Simulation summary

| compound | space group | system | observed | method | remark | theoretical lowest direct band-gap energy E_dir [eV] |
|---|---|---|---|---|---|---|
| In3P2As | Imm2 | - | - | GGA-PBEsol | - | 0.218 |
| SnSi7 | Pmm2 | on the lattice of GeSi7 | - | PBE+D2 | - | 0.282 |
| sodium octafluoroprotactinate(V) | I4/mmm | uniaxially strained by +1.2% along [001] | - | r²SCAN+rVV10 | - | 4.999 |
| ferroelectric lithium niobate | - | R3c before relaxation | smallest direct gap 4.12 eV (optical absorption) | r²SCAN | - | 4.073 |
| SnSSe | P-3m1 | +1.5% (0001) biaxial strain | - | HSE06@PBE | - | 1.556 |
| GeSi5 | P3m1 | +2.25% (0001) biaxial strain | - | GGA-PBEsol | - | 0.871 |
| LiC | Immm | +4.5% (001) biaxial strain | - | HSE06@PBE | - | 4.886 |
| CaMg2Sb2 | P-3m1 | - | - | GGA-PBEsol | - | 1.369 |
| RbKGeF6 | P3m1 | - | - | HSE06@PBE | - | 8.148 |
| Hf3GeO8 | Cmmm | 9 GPa | - | r²SCAN | - | 2.034 |
| Ba2YPaO6 | Fm-3m | 2.5 GPa | - | HSE06 | - | 5.665 |
| Sr2PbTiO6 | P4/mmm | - | - | GGA-PBEsol | - | 1.099 |
| tetragonal potassium hexabromostannate | P4/mnc | +2.4% (001) biaxial strain | - | PBE+D3 | - | 0.956 |
| InBPSb | R3m | 3 GPa | - | r²SCAN | - | 0.928 |
| zirconium molybdate | P-3m1 | +0.75% (0001) biaxial strain | - | GGA-PBEsol | - | 2.862 |
| Ba2ZnBi2 | Ibam | -3% (010) biaxial strain | - | PBEsol+D3(BJ) | doubtful: the gap is so narrow that the bands may be crossed or inverted | 0.240 |